Calculated properties

crystal	symmetry	experiment	functional	remark	result
zinc zirconium titanium oxide Zn₄ZrTiO₈	C2/m	-	HSE	-	calculated minimum direct band gap 3.80 eV; calculated band gap with SOC 3.54 eV
C24H24O18Yb2	P-1	-	r²SCAN+rVV10	-	calculated minimum direct band gap 0.70 eV; calculated band gap with SOC 0.79 eV
iron rhodium selenide FeRh₂Se₄	C2/m	-	HSE	-	calculated minimum direct band gap 1.06 eV
Cu₂S₂Se₂SnZn	Fmm2	-	HSE	-	calculated minimum direct band gap 0.83 eV; calculated band gap with SOC 0.81 eV; calculated min. direct gap (incl. SOC) 0.81 eV
CCe₂ClN₃	Cmmm	-	HSE	-	calculated minimum direct band gap 2.16 eV
ZnPdF6	R-3	-	HSE	-	calculated minimum direct band gap 3.87 eV; calculated band gap with SOC 3.86 eV
BrHg₂P₃	Pbcn	-	HSE	-	calculated minimum direct band gap 1.74 eV; calculated band gap with SOC 1.63 eV; calculated min. direct gap (incl. SOC) 1.74 eV
orthorhombic AlCsH₄	-	-	HSE	-	calculated minimum direct band gap 6.24 eV; calculated band gap with SOC 6.21 eV
CsNaIn2I4	P2/m	-	HSE	-	calculated minimum direct band gap 2.57 eV; calculated band gap with SOC 2.45 eV; calculated min. direct gap (incl. SOC) 2.49 eV
FNa₃O₄W	Pnma	-	HSE	-	calculated minimum direct band gap 6.39 eV; calculated band gap with SOC 6.36 eV; calculated min. direct gap (incl. SOC) 6.39 eV
spinel Co₂O₄Zn	-	Co2O4Zn (Fd-3m): optical gap 2.26 eV (film, optical transmission)	r²SCAN+U	-	calculated minimum direct band gap 2.69 eV
orthorhombic perovskite GaO₃Pr	-	-	r²SCAN	4f levels left out	calculated minimum direct band gap 4.57 eV
Cs₂O₁₁Sb₄	C2/m	-	HSE	-	calculated minimum direct band gap 3.84 eV; calculated band gap with SOC 3.81 eV; calculated min. direct gap (incl. SOC) 3.84 eV
manganese gallium aluminum sulfide MnGa₂AlS₆	C2/c	-	HSE	-	calculated minimum direct band gap 1.00 eV
Na2NiVS4	P-1	-	HSE	-	calculated minimum direct band gap 1.95 eV
sodium aluminum antimonide Na₃AlSb₂	Ibam	-	HSE	-	calculated minimum direct band gap 1.51 eV; calculated band gap with SOC 0.99 eV; calculated min. direct gap (incl. SOC) 1.40 eV
magnesium tin selenide MgSn₂Se₄	C2	-	r²SCAN+rVV10	-	calculated minimum direct band gap 1.20 eV; calculated band gap with SOC 0.84 eV
Sr3PbCl8	I4/mmm	-	HSE	-	calculated minimum direct band gap 5.79 eV; calculated band gap with SOC 4.55 eV; calculated min. direct gap (incl. SOC) 4.91 eV
lithium silver plutonium sulfide Li₃AgPu₂S₆	C2/m	-	HSE	-	calculated minimum direct band gap 1.29 eV
AgMo3O4(PO4)3	P-1	-	HSE	-	calculated minimum direct band gap 2.19 eV
C₅H₆F₆O₂	P1	-	HSE	-	calculated minimum direct band gap 7.76 eV; calculated band gap with SOC 7.71 eV
Li3Co2H9	P63/mmc	-	HSE	-	calculated minimum direct band gap 3.51 eV; calculated band gap with SOC 3.38 eV
C₃H₁₀CaCl₂N₂O₄	P1̄	-	HSE	-	calculated minimum direct band gap 6.68 eV; calculated band gap with SOC 6.67 eV
barium calcium plutonium chloride BaCa₂PuCl₈	P2/m	-	r²SCAN+rVV10	-	calculated minimum direct band gap 0.43 eV; calculated band gap with SOC 0.07 eV